| formula | symmetry | experiment | theory | remark | calculated band gap [eV] |
|---|---|---|---|---|---|
| Al1 N27 Sc18 Y8 | P3m1 | - | r2SCANh | - | 1.07 |
| F48 Hf8 Mg1 Zn7 | R-3 | - | PBE0 | - | 9.47 |
| Ca1 In8 Mg15 N32 P8 | P1 | - | r2SCANh | - | 3.03 |
| Ge2 La4 Sb1 | I-42d | - | r2SCAN | - | 0.00 |
| Cl5 Gd2 I1 | Pm | - | r2SCAN | - | 2.29 |
| Ga1 O1 Y3 | Cmcm | - | r2SCAN | - | 0.00 |
| Ba1 Te4 Y2 | Pnma | - | HSE06 | - | 1.42 |
| cubic BaZrO3 | - | band gap 5.02 eV (powder, diffuse reflectance) | DD-RSH-CAM with spin-orbit coupling | - | 5.81 |
| Bi2 Br1 O4 Sm1 | P4/mmm | - | HSE06 | 4f levels left out | 2.19 |
| VFe2B4 | Immm | - | PBEsol | - | 0.00 |
| Al1 Bi1 O3 | Pcca | - | HSE06 | - | 3.48 |
| O3 Pb1 Zr1 | Amm2 | - | DD-r2SCANH with spin-orbit coupling | - | 3.95 |
| Cr8 F48 Mo7 Ti1 | R-3 | - | r2SCAN+U | - | 1.54 |
| Ir6 La4 O19 | I23 | - | PBEsol | - | 0.00 |
| Bi1 Ca1 La1 O6 Sr1 | Pc | - | r2SCAN | - | 2.90 |
| Ga2 O6 Sn1 Zn1 | R3 | - | HSE06 | - | 3.70 |